First-principles data

Formula, Symmetry, System, Method, Remark, Result, measured
MoWSeTe3, P3m1, "neutral interstitial oxygen atom, 24-atom cell", rev-vdW-DF2, -, maximum displacement of a host atom from its unrelaxed position 0.112 angstrom, -
CsNiCl3-type CdCsBr3, -, -, DFT-LDA, doubtful: it includes the strain energy of another functional's geometry, E_form -1.51 eV/atom, "formation enthalpy -743 kJ/mol, or -1.54 eV/atom (powder, 298.1 K, solution calorimetry)"
2H-SnS2, P-3m1, -, PBE+D3(BJ), -, V/N 22.4 Å³ per atom, -
SnF2, Fm-3m, -, DFT (PBE), -, vL (polycrystal) 4.246 km/s; aggregate shear-wave velocity VS 1.742 km/s; θD^el 229.2 K, "SnF2 (monoclinic, C2/c): Debye temperature 198.4 K (single crystal, 293 K, from elastic constants, from Hill average velocities)"